Computed values

crystal; symmetry; system; method; remark; result; experimental value
PbSnSSe; Pmm2; +3% shear strain between [010] and [100]; PBEsol; without LO-TO splitting; top zone-centre optical mode 139 1/cm; -
hexagonal manganese diboride; P6/mmm; ε_biax = +3% in the (0001) plane, all other strains zero; AM05; -; "density of states within about 0.4 eV of the Fermi energy 0.265 states/eV per atom; largest local magnetic moment (spin contribution) 2.280 μB; energy difference ΔE with respect to the unstrained lattice 29.14 meV/atom; mean in-plane normal stress in the tension-positive convention 20.08 GPa"; unstrained MnB2 (P6/mmm): ordered moment = 2.6 μB (powder, for Mn, neutron diffraction)
Sr2SnTiO6; Fm-3m; -; r2SCAN+rVV10; doubtful: it includes the strain energy of another functional's geometry; heat of formation -3.1 eV/atom; -
rock-salt YN; Fm-3m; -; PBE0; -; calculated electronic band gap 1.8 eV; band gap = 1.5 eV
tetragonal RuIrGeSi; P4mm; -; PBEsol; doubtful: it includes the strain energy of another functional's geometry; heat of formation -0.4 eV/atom; -
tetragonal lutetium orthotantalate; P-4m2; under an applied pressure of 10 GPa; PET-OMAD-S+D3(BJ) (machine-learned potential); -; lowest Γ-point phonon frequency excluding acoustic modes (imaginary reported as negative) 102.2 1/cm; -
nickel; -; -; PBEsol; doubtful; net magnetization 0.7 μ_B/atom; saturation moment per atom = 0.6 μB (bulk)
trigonal Ti4S2Se3Te3; P3m1; -; r2SCAN; doubtful: it includes the strain energy of another functional's geometry; heat of formation -1.1 eV/atom; -
monoclinic CdZn5S3Se3; Cm; (100)-plane biaxial strain: +1.5%; Stillinger-Weber (force field); -; volume per atom 23 Å3/atom; -
In3P2As; Imm2; -; GFN1-xTB (tight binding); without LO-TO splitting; top zone-centre optical mode 340 1/cm; -
α-cristobalite silicon(IV) oxide; -; -; PET-MAD-S 1.6 (machine-learned potential); -; E − E(C2/c) -8.93 meV/atom; -
Sn5Si7; Cm; on the lattice of Ge5Si7; RPBE; -; density of states within about 0.4 eV of the Fermi energy 0.076 states/eV per atom; -
Sr2BiNbO6; Pmm2; -; PBE; doubtful; hole conductivity effective mass (directional harmonic mean) 1.056 m₀; -
IrNiGeSi; Pm; -; r2SCAN+rVV10; -; density of states within about 0.2 eV of the Fermi energy 0.158 states/eV per atom; -
Rb2WO4; Fd-3m; -; PET-OMat-S (machine-learned potential); -; lowest Γ-point phonon frequency excluding acoustic modes (imaginary reported as negative) 38.86 1/cm; -
monoclinic NaInI2O6; Pc; ε_biax = +1.5% in the (001) plane, all other strains zero; PBEsol; doubtful; hole conductivity effective mass (directional harmonic mean) 1.251 m₀; -
Sr2HfNbO6; P4/mmm; -; PBE; -; "density 6.532 g/cm³; ⟨d_NN⟩ 2.213 Å; a 4.097 Å; cell length c 8.221 Å; mean Nb-site bond distance (CN = 6) 2.043 Å"; -
Pb3Ti2SnO9; Pm; +0.8% uniaxial strain along [010]; PBE; -; "energy difference ΔE with respect to the unstrained lattice 0.316 meV/atom; axial stress under uniaxial loading (tensile positive) 0.864 GPa"; -
bcc aluminium; -; -; PBEsol+D3(BJ); -; "density of states within about 0.2 eV of the Fermi energy 0.406 states/eV per atom; E − E(P63/mmc) 89.49 meV/atom"; -
trigonal Se; P3221; -2.4% biaxial strain in the (0001) plane; PBE+D3(BJ); -; strain perpendicular to the (0001) plane 1.365 %; -
orthorhombic strontium tin oxide; Imma; [100] axis strained uniaxially by +2.4%; PET-OMat-S (machine-learned potential); -; volume per atom 14 Å3/atom; unstrained SrSnO3 (Pnma): volume = 13.13 Å³/atom (diffraction)
orthorhombic Si2CO6; C222; -; MACE-MPA-0 (machine-learned potential); -; volume per atom 12 Å3/atom; -
InGaS2; P-6m2; -; PBE+D3(BJ); -; "density 4.344 g/cm³; ⟨d_NN⟩ 2.440 Å; a 3.726 Å; cell length c 15.81 Å; mean S-site bond distance (CN = 3) 2.440 Å"; -
paraelectric lithium metaniobate; -; -; PET-OMat-S (machine-learned potential); -; E − E(R3c) 27.05 meV/atom; -
monoclinic NiZnGa4; C2/m; (001)-plane biaxial strain: -0.75%; PBE; -; density of states within about 0.2 eV of the Fermi energy 0.317 states/eV per atom; -
cubic Sr2CdWO6; -; -; PBEsol; -; E − E(I4/m) 60.18 meV/atom; -
Ag2In2SeS3; C2; -; r2SCAN+D3(BJ)-ATM; -; hole conductivity effective mass (directional harmonic mean) 0.308 m₀; -
2H-WSe2; P63/mmc; -; LDA; -; conduction-band effective mass 0.43 m₀; -
orthorhombic Sr2HfTiO6; Amm2; -; PBE; doubtful; hole conductivity effective mass (directional harmonic mean) 1.380 m₀; -
rhombohedral InGa5N6; R3; -; PBEsol; -; hole conductivity effective mass (directional harmonic mean) 0.387 m₀; -
cubic Ni3Ge2Si3As6; I-43m; -; PBE; -; heat of formation 0.0 eV/atom; -
tetragonal NaHgAs; P4/nmm; -; PBE+D3(BJ); without LO-TO splitting; top zone-centre optical mode 183 1/cm; -